Simulation summary

Nb<sub>3</sub>Ru<sub>4</sub>Sn in R-3m, #166; PBEsol (remark: without LO-TO splitting); highest optical phonon frequency at Γ: 212 cm^-1
C<sub>6</sub>H<sub>13</sub>ClN<sub>2</sub> in Cmc2<sub>1</sub>, #36, at 1 GPa; MACE-MPA-0+D3(BJ) (machine-learned potential) (remark: without LO-TO splitting); highest optical phonon frequency at Γ: 3073 cm^-1
Ir<sub>4</sub>HgGa<sub>3</sub> in P4/mmm, #123; PET-MAD-S 1.6 (machine-learned potential) (remark: without LO-TO splitting); highest optical phonon frequency at Γ: 233 cm^-1
EuFe<sub>5</sub> in P6/mmm, #191; PET-OMat-S (machine-learned potential) (remark: without LO-TO splitting); highest optical phonon frequency at Γ: 279 cm^-1
FeCo2Pd in P3m1; PET-OMat-S (machine-learned potential) (remark: without LO-TO splitting); highest optical phonon frequency at Γ: 261 cm^-1
HfFe<sub>2</sub>In in P4/mmm, #123; PBEsol (remark: without LO-TO splitting); highest optical phonon frequency at Γ: 262 cm^-1
ZrIrCuIn in F-43m; vdW-DF-C09 (remark: without LO-TO splitting); highest optical phonon frequency at Γ: 194 cm^-1
CoNiV<sub>2</sub>As<sub>4</sub> in P-3m1, #164; SevenNet-l3i5 (machine-learned potential) (remark: without LO-TO splitting); highest optical phonon frequency at Γ: 261 cm^-1
layered lithium chromium oxide, -1.6% uniaxial strain along [0001]; PBEsol (remark: not the ground state; without LO-TO splitting); highest optical phonon frequency at Γ: 570 cm^-1; vs experiment: unstrained LiCrO2 (R-3m): highest zone-centre phonon = 589 cm⁻¹ (powder, Raman scattering at ambient conditions)
WMoS3Se, sheet; PET-OMat-S (machine-learned potential) (remark: without LO-TO splitting); highest optical phonon frequency at Γ: 429 cm^-1
MoIr7 in P-6m2; PET-OMat-S (machine-learned potential) (remark: without LO-TO splitting); highest optical phonon frequency at Γ: 204 cm^-1
Zr<sub>7</sub>Te in Fm-3m, #225; MACE-MPA-0 (machine-learned potential) (remark: without LO-TO splitting); highest optical phonon frequency at Γ: 133 cm^-1
CuLi<sub>8</sub> in I4/mmm, #139; PET-OMat-S (machine-learned potential) (remark: without LO-TO splitting); highest optical phonon frequency at Γ: 369 cm^-1
ordered Ba<sub>0.5</sub>Sr<sub>0.5</sub>In in R3m, #160; PBEsol (remark: without LO-TO splitting); highest optical phonon frequency at Γ: 140 cm^-1
C<sub>10</sub>H<sub>8</sub>N<sub>2</sub>O<sub>2</sub>Se in P-1, #2; SevenNet-l3i5+D3(BJ) (machine-learned potential) (remark: without LO-TO splitting); highest optical phonon frequency at Γ: 3165 cm^-1
ordered Ta<sub>0.5</sub>Nb<sub>0.5</sub>Pt<sub>7</sub> in P-1, #2; PBEsol (remark: without LO-TO splitting); highest optical phonon frequency at Γ: 199 cm^-1
Ti<sub>3</sub>Ru in Pm-3n, #223; PET-MAD-S 1.6 (machine-learned potential) (remark: without LO-TO splitting); highest optical phonon frequency at Γ: 312 cm^-1
KIn<sub>3</sub>As<sub>2</sub>Se<sub>2</sub> in P-4m2, #115; PET-MAD-S 1.6 (machine-learned potential) (remark: without LO-TO splitting); highest optical phonon frequency at Γ: 232 cm^-1
silver indium telluride in P3m1, #156; PBEsol (remark: without LO-TO splitting); highest optical phonon frequency at Γ: 180 cm^-1; vs experiment: AgInTe2 (I-42d): highest zone-centre phonon = 168 cm⁻¹ (far-infrared reflectivity)
Ni<sub>3</sub>PtCu<sub>4</sub> in P2/m, #10; EAM (force field) (remark: without LO-TO splitting); highest optical phonon frequency at Γ: 296 cm^-1
VMnCoNi in Pmmm, #47; PBEsol (remark: doubtful; without LO-TO splitting); highest optical phonon frequency at Γ: 300 cm^-1
Ti<sub>4</sub>MnMoNi<sub>2</sub> in P4/mmm, #123; HSE06 (remark: without LO-TO splitting); highest optical phonon frequency at Γ: 355 cm^-1
MnRhNiZn in Pmmm, #47; LDA (remark: without LO-TO splitting); highest optical phonon frequency at Γ: 293 cm^-1
MoFe<sub>5</sub> in P-62m, #189; EAM (force field) (remark: without LO-TO splitting); highest optical phonon frequency at Γ: 253 cm^-1